Computed values

Ga2SeS, sheet by LDA -> lowest optical phonon frequency at Γ (imaginary shown as negative) 61.60 cm⁻¹
GaB3N2P2 [Imm2] by GFN1-xTB (tight binding) (remark: doubtful) -> harmonic mean of the directional hole effective masses 0.490 mₑ
HfWTa2Si4 [Pm] by PBE -> formation energy -0.38 eV per atom
Zn10SSe8Te [Cm], -2% biaxial strain parallel to (001) by PBEsol -> unit-cell parameter a 27.89 Å, length of lattice vector b 3.925 Å, c lattice constant 8.134 Å, crystal density 5.443 g/cm3, average nearest-neighbor distance 2.406 Å, shortest bond length from Te to its first coordination sphere 2.543 Å
Ba2SrSi6N2O12 [P3], at 12 GPa by PBEsol -> harmonic mean of the directional hole effective masses 2.000 mₑ
AgVTe3O12 [P2] by PBE+U -> formation energy -1.42 eV per atom
Ag [Fm-3m] by r2SCAN -> volume per atom 17.3 Å³/atom [lab value: volume 17.05 Å³/atom (293 K, diffraction)]
2H-silicon carbide, uniaxial strain ∥ [0001]: -1% by Vashishta (force field) -> volume per atom 10.1 Å³/atom [lab value: unstrained SiC (P63mc): volume 10.34 Å³/atom (diffraction)]
HfZrO4 [P-4m2], +3% biaxial strain in the (001) plane by PBEsol -> calculated band gap 3.60 eV
In2GaBi3 [C222], +0.8% biaxial strain parallel to (100) by PBEsol (remark: doubtful) -> E_strained − E_unstrained 0.836 meV atom⁻¹
LaAgO3 [Pm-3m] by LAK -> electronic density of states near the Fermi level (within about 0.2 eV) 0.163 states/eV per atom
gahnite (zinc aluminate) by SevenNet-l3i5 (machine-learned potential) -> volume per atom 9.8 Å³/atom [lab value: volume 9.46 Å³/atom (diffraction)]
W2MoGe3Si3 [Cm], uniaxial strain ∥ [001]: +1.5% by PBEsol -> unit-cell parameter a 8.015 Å, length of lattice vector b 4.594 Å, c lattice constant 8.102 Å, crystal density 9.891 g/cm3, average nearest-neighbor distance 2.628 Å, shortest bond length from W to its first coordination sphere 2.628 Å
Sr4ZrHf3O12 [Pmmm], at 2 GPa by PBEsol -> CBM effective mass 0.47 mₑ
BaSrHfSnO6 [F-43m] by r2SCAN -> calculated minimum direct band gap 4.875 eV
Al4AsSb3 [R3m] by r2SCAN -> lowest optical phonon frequency at Γ (imaginary shown as negative) 46.26 cm⁻¹
Ga2Ge2Te5 [P-3m1] by rev-vdW-DF2 -> volume per atom 27.2 Å³/atom
V3Ta3C4 [P-3m1], at 5 GPa by PET-OMat-S (machine-learned potential) -> volume per atom 11.9 Å³/atom
CdI2-type magnesium bromide [P-3m1] by LDA (remark: without LO-TO splitting) -> highest phonon wavenumber at q = 0 (without LO–TO splitting) 310 cm⁻¹
ferroelectric LiTaO3 [R3c] by PBEsol -> average high-frequency dielectric constant 5.101, direction-averaged n(0) 2.258, extraordinary minus ordinary refractive index 0.024 [lab value: electronic permittivity 4.527 (single crystal, along c, 300 K, polarized infrared reflectivity), refractive index 2.175 (single crystal, at 589 nm), size of the birefringence 0.006 (single crystal, at 589 nm)]
SiGe [Pmm2], +1.5% biaxial strain in the (001) plane by r2SCAN -> E_strained − E_unstrained 4.882 meV atom⁻¹, half-trace of the in-plane stress tensor (compression negative) 2.318 GPa
Pb2ZrSnO6 [Pmm2], +3.6% biaxial strain in the (010) plane by PBEsol -> unit-cell parameter a 4.257 Å, length of lattice vector b 7.995 Å, c lattice constant 4.344 Å, crystal density 8.091 g/cm3, average nearest-neighbor distance 2.126 Å, shortest bond length from Zr to its first coordination sphere 1.967 Å
Sc5AlN6 [P31m] by PBEsol -> volume per atom 12.7 Å³/atom
PdAuPb4 [I422], +1.2% biaxial strain parallel to (001) by PBE -> electronic density of states near the Fermi level (within about 0.2 eV) 0.470 states/eV per atom, half-trace of the in-plane stress tensor (compression negative) 0.810 GPa